compound & symmetry & system & theory & remark & volume [Å³/atom] & measured \\
\hline
niobium(IV) oxide & I4$_{1}$/amd & - & PET-OMAD-S (machine-learned potential) & - & 12 & NbO2 (I41/a): volume 11.59 Å³/atom (diffraction) \\
cubic titanium(IV) oxide & Fm$\bar{3}$m & - & r²SCAN & - & 9 & TiO2 (P42/mnm): volume 10.41 Å³/atom (diffraction) \\
FeZn$_{3}$C$_{4}$ & Immm & - & SevenNet-0 (machine-learned potential) & doubtful: it relaxed to a cell whose proportions differ from the given one's by over 8% & 10 & - \\
HgZnS$_{2}$ & P3m1 & under uniaxial strain of -0.8% in the [0001] direction & Stillinger-Weber (force field) & - & 22 & - \\
Hf$_{2}$SiN$_{4}$ & Cc & - & GGA-PBEsol & - & 11 & - \\
B2 AuCd & Pm-3m & - & PBE+D4 & - & 19 & volume 18.30 Å³/atom (diffraction) \\
tetragonal barium dioxide & - & - & SCAN & - & 17 & volume 16.33 Å³/atom (diffraction) \\
CdZn$_{3}$S$_{4}$ & Pm & - & PET-OMat-S (machine-learned potential) & - & 22 & - \\